DFT results

D022 NbPd3 (I4/mmm)
functional: r2SCAN, Reuss's bound at 300 K
Reuss bulk modulus at 300 K by r2SCAN: 207.2 GPa

distorted 1T-NbTe<sub>2</sub>
functional: r2SCAN+rVV10, Reuss's bound at 300 K
Reuss bulk modulus at 300 K by r2SCAN: 32.2 GPa

SrLu<sub>2</sub>O<sub>4</sub> (Pnma)
functional: r2SCAN, Reuss's bound at 300 K
Reuss bulk modulus at 300 K by r2SCAN: 129.3 GPa

VCoAs (Pnma)
functional: r2SCAN, Reuss's bound at 300 K
Reuss bulk modulus at 300 K by r2SCAN: 161.6 GPa

Ga<sub>2</sub>S<sub>3</sub> (R-3c)
functional: r2SCAN, Reuss's bound at 300 K
Reuss bulk modulus at 300 K by r2SCAN: 92.3 GPa
experiment: Ga2S3 (Cc): bulk modulus 49 GPa (powder, high-pressure X-ray diffraction data of Lai et al.)

Hf<sub>3</sub>BN<sub>2</sub> (Cmcm)
functional: r2SCAN, Reuss's bound at 300 K
Reuss bulk modulus at 300 K by r2SCAN: 240.0 GPa

Ni2SbTe (P-6m2)
functional: r2SCAN, Reuss's bound at 300 K
Reuss bulk modulus at 300 K by r2SCAN: 105.7 GPa

Sc<sub>2</sub>NiGa<sub>8</sub> (P4/mmm)
functional: r2SCAN, Reuss's bound at 300 K
Reuss bulk modulus at 300 K by r2SCAN: 85.8 GPa

antiperovskite La<sub>3</sub>PbC
functional: r2SCAN, Reuss's bound at 300 K
Reuss bulk modulus at 300 K by r2SCAN: 61.8 GPa

Zr<sub>2</sub>Si (I4/mcm)
functional: r2SCAN, Reuss's bound at 300 K
Reuss bulk modulus at 300 K by r2SCAN: 127.8 GPa

Co<sub>7</sub>Ni<sub>2</sub> (P-31m)
functional: r2SCAN, Reuss's bound at 300 K
Reuss bulk modulus at 300 K by r2SCAN: 204.9 GPa

Cu<sub>2</sub>InAlSe<sub>4</sub> (I-4)
functional: r2SCAN, Reuss's bound at 300 K
Reuss bulk modulus at 300 K by r2SCAN: 63.6 GPa

Fe<sub>3</sub>Ni<sub>2</sub> (P4/mmm)
functional: r2SCAN, Reuss's bound at 300 K
Reuss bulk modulus at 300 K by r2SCAN: 175.4 GPa
experiment: Fe0.60Ni0.40 (alloy, Fm-3m): bulk modulus 129 GPa (paramagnetic-state modulus)

NaSrCu (Cmcm)
functional: r2SCAN, Reuss's bound at 300 K
Reuss bulk modulus at 300 K by r2SCAN: 11.0 GPa

zinc-blende ZnS
functional: r2SCAN+rVV10, Reuss's bound at 300 K
Reuss bulk modulus at 300 K by r2SCAN: 79.0 GPa
experiment: bulk modulus 76.6 GPa (β)

VSe (P6<sub>3</sub>/mmc)
functional: r2SCAN, Reuss's bound at 300 K
Reuss bulk modulus at 300 K by r2SCAN: 80.3 GPa

NaTa<sub>3</sub>O<sub>8</sub> (P2<sub>1</sub>/c)
functional: r2SCAN, Reuss's bound at 300 K
Reuss bulk modulus at 300 K by r2SCAN: 119.1 GPa

Pd<sub>2</sub>Si (P-62m)
functional: r2SCAN, Reuss's bound at 300 K
Reuss bulk modulus at 300 K by r2SCAN: 176.3 GPa

B2 FeCo
functional: r2SCAN, Reuss's bound at 300 K
Reuss bulk modulus at 300 K by r2SCAN: 193.0 GPa
experiment: bulk modulus 188 GPa (300 K)

ZrCoGa (P-62m)
functional: r2SCAN, Reuss's bound at 300 K
Reuss bulk modulus at 300 K by r2SCAN: 137.8 GPa

Mg<sub>2</sub>Si<sub>2</sub>As<sub>3</sub>P (C2)
functional: r2SCAN, Reuss's bound at 300 K
Reuss bulk modulus at 300 K by r2SCAN: 66.7 GPa

Co2TiSi (Fm-3m)
functional: r2SCAN, Reuss's bound at 300 K
Reuss bulk modulus at 300 K by r2SCAN: 209.4 GPa

CrFe<sub>2</sub>As<sub>6</sub> (P2/m)
functional: r2SCAN, Reuss's bound at 300 K
Reuss bulk modulus at 300 K by r2SCAN: 97.7 GPa

NiCu<sub>2</sub>Zn (P4/mmm)
functional: r2SCAN, Reuss's bound at 300 K
Reuss bulk modulus at 300 K by r2SCAN: 156.6 GPa